Computed values

Y₃PdHg₂ (P3̄m1, trigonal)
functional: HSE12s
calculated E_gap: 0.00 eV

LiYAuAl (F4̄3m, cubic)
functional: HSEsol
calculated E_gap: 0.44 eV

Eu4SSe2Te (Cmmm)
functional: PBEsol
calculated E_gap: 0.00 eV

In₂NP (P3m1, trigonal), pressure: 1.5 GPa
functional: r2SCAN
calculated E_gap: 0.00 eV

GeSiC (P3m1), at 9 GPa
functional: HSE06
calculated E_gap: 0.00 eV

Sb6S3Se2Te4 (Cm)
functional: HSE06+D3(BJ)
calculated E_gap: 0.45 eV

K₂Cd₂OSe₂ (C2/m, monoclinic), (010) plane strained biaxially by -1.5%
functional: GW (G₀W₀@r²SCAN)
calculated E_gap: 2.67 eV

Ni₂GeO₄ (Fd3̄m, cubic), (001) plane strained biaxially by +1%
functional: HSE06
calculated E_gap: 3.71 eV

Sr₂OIBr (Ima2, orthorhombic), (100) plane strained biaxially by -1.5%
functional: r²SCANh
calculated E_gap: 4.87 eV

CaSrF₂ (R3̄m, rhombohedral)
functional: sX-LDA
calculated E_gap: 0.00 eV

AgHfPO₅ (C2/c, monoclinic)
functional: DD-r²SCANH+SOC
calculated E_gap: 5.91 eV

PtCu2 (Fm-3m), on the lattice of PtAl2
functional: HSE06
calculated E_gap: 0.00 eV

IrAgCu₂ (P4/mmm, tetragonal), pressure: 2.5 GPa
functional: r²SCAN+SOC
calculated E_gap: 0.00 eV

ZrNbCSi (P3̄m1, trigonal)
functional: r²SCAN+D3(BJ)-ATM
calculated E_gap: 0.00 eV

Ba₂LiO₃ (Immm, orthorhombic)
functional: GAM
calculated E_gap: 0.00 eV

Ag2ZnSnS4 (I-42m), +1% biaxial strain in the (001) plane
functional: optB86b-vdW
remark: doubtful: the gap is so narrow that the bands may be crossed or inverted
calculated E_gap: 0.14 eV

chalcopyrite AgAlSe₂
functional: PBEsol
calculated E_gap: 1.07 eV
expt.: band gap = 2.55 eV

HfW₂O₈ (P3̄m1, trigonal)
functional: optB88-vdW
calculated E_gap: 3.73 eV

KBaHgSb (F4̄3m, cubic)
functional: HSE06
calculated E_gap: 1.26 eV

FePb₂ (I4/mcm, tetragonal)
functional: TM
calculated E_gap: 0.00 eV

Cd₃Mn₂SeTe₄ (I4̄m2, tetragonal)
functional: PBEsol
remark: not the ground state; doubtful: the gap is so narrow that the bands may be crossed or inverted
calculated E_gap: 0.06 eV

Hf₂ZrS₅Se (Cm, monoclinic)
functional: rVV10
calculated E_gap: 0.81 eV

MgPb₂HgTe₄ (P2/m, monoclinic)
functional: rVV10
calculated E_gap: 0.00 eV

LiZrIn₆ (P4/mmm, tetragonal)
functional: optB88-vdW
calculated E_gap: 0.00 eV

Ga₃Al₂P₅ (Imm2, orthorhombic)
functional: HSE06
calculated E_gap: 2.28 eV

antipolar orthorhombic ZrO₂
functional: HSE06
calculated E_gap: 5.38 eV
expt.: ZrO2 (phase not stated): band gap = 5.8 eV (gate oxide)

MgSbO2F (P21/m), +2% uniaxial strain along [001]
functional: HSE06
calculated E_gap: 4.39 eV

SrHSCl (P63mc)
functional: HSE06
calculated E_gap: 5.20 eV

ZnCuGaAl (Cmme, orthorhombic)
functional: vdW-DF3-opt1
calculated E_gap: 0.00 eV

Cs₂KLa₃Te₆ (C2/m, monoclinic), cell parameters taken from Cs₂KAc₃Te₆
functional: HISS
calculated E_gap: 2.65 eV

Sn₂GeSi (Fmm2, orthorhombic), (100) plane strained biaxially by -1%
functional: r2SCAN
calculated E_gap: 0.00 eV

Cs₂InGaSe₄ (C2, monoclinic)
functional: LDA
calculated E_gap: 2.03 eV